Gd2C (space group R-3m) by vdW-DF-cx => magnetic moment 5.09 μB/atom [experiment: saturation moment per atom 5.2 μB (anti-CdCl2-type layered rhombohedral, single crystal, 2 K, vibrating sample magnetometry)]
Ca2AlO3I (space group No. 129), ion: Mn2+ by r2SCAN+U, scaled to measurement => energy of Mn²⁺'s emission from r2SCAN+U 1.893 eV
calcium ferrite-type CaAl2O4 (space group No. 62) by DFT (r2SCAN) => formation energy -3.31 eV/atom [experiment: CaAl2O4 (orthorhombic): formation enthalpy -2326 kJ/mol]
cobalt tin arsenide (CoSnAs) (space group No. 14) by r2SCAN+rVV10 => bulk modulus 113 GPa
copper chromium fluoride (CuCrF6) (space group No. 148) by r2SCAN+U => Young's modulus 115 GPa
La2PbHO (space group No. 129) by r2SCAN+rVV10 => mean surface energy of the equilibrium shape 0.97 J/m², flatness of the equilibrium shape 1.088, elongation of the equilibrium shape 1, sphericity of the equilibrium shape 0.94, formation energy of a 5 nm particle -1.634 eV per atom
cobalt gallium germanide (Co2GaGe2) (space group No. 164) by DFT (r2SCAN) (remark: −0.27 eV on another face) => adsorption energy of H by r2SCAN 0.002 eV
ilmenite NaBiO3, neutral O vacancy by DFT (r2SCAN) => change of the net moment by a vacancy 0.00 μB
bismuth tungsten oxide (Bi2W2O9) (space group No. 60) by DFT (r2SCAN) => magnetic moment 0.00 μB/atom
barium iridium oxide (Ba2Ir3O9) (space group No. 197), (110) facet by DFT (r2SCAN) => surface energy 1.08 J/m2
titanium tin oxide (Ti4SnO10) (space group No. 2) by r2SCAN+rVV10 => bulk modulus 213 GPa
Ni-Ir compound Ni3Ir2 (space group No. 166) by r2SCAN, from the Fermi surface => mean plasma frequency 6.36 eV
PdBe2 (space group Fddd) by DFT (r2SCAN) => computed band gap 0.00 eV
potassium ruthenium phosphide (KRuP) (space group No. 129) by r2SCAN+rVV10 => formation energy -0.63 eV/atom
Mg-Au-In compound Mg4AuIn2 (space group No. 139), face: (0 0 1) by r2SCAN+rVV10 => mean surface energy of the equilibrium shape 0.76 J/m², flatness of the equilibrium shape 1.029, elongation of the equilibrium shape 1, sphericity of the equilibrium shape 0.92, formation energy of a 5 nm particle -0.106 eV per atom, share of the equilibrium shape on {001} 2 %
ordered InSe0.75S0.25 (space group No. 186) by r2SCAN+rVV10 => shear modulus 16 GPa, Young's modulus 40 GPa
Ti2InN MAX phase, interstitial P by DFT (r2SCAN) (remark: with one N atom pushed out of its site, with a doubt in its output, with the framework broken) => binding energy of one added P atom -2.57 eV
GeAs4Te7 (space group P-3m1) by r2SCAN+D4 => density 6.26 g/cm³, energy above competing phases 27 meV/atom
rhombohedral alite (Ca3SiO5) by hybrid DFT (HSE06) => computed least direct gap 4.83 eV
palladium selenide (Pd4Se) (space group No. 114), (212) facet by DFT (r2SCAN) => surface energy 1.22 J/m2
hafnium zirconium nitride (HfZr3N) (space group No. 31), interstitial Zn by DFT (r2SCAN) => binding energy of one added Zn atom -1.61 eV, voltage for one added Zn atom -0.81 V, volume that one added Zn atom takes up 20.2 Å³, change of the cell's net moment with one Zn atom added 0.00 μB
Mg-Co-Al compound MgCoAl4 (space group No. 63), (112) facet, slab: large by DFT (r2SCAN) => adsorption energy of H by r2SCAN -0.72 eV
titanium selenide (TiSe) (space group No. 194) by DFT (PBEsol) => bulk modulus 128 GPa
LaF3 (space group P-3c1) by DFT (r2SCAN) => density 5.94 g/cm³, cohesive energy 6.15 eV/atom [experiment: density 5.99 g/cm³, cohesive energy 6.13 eV per atom (heats of formation)]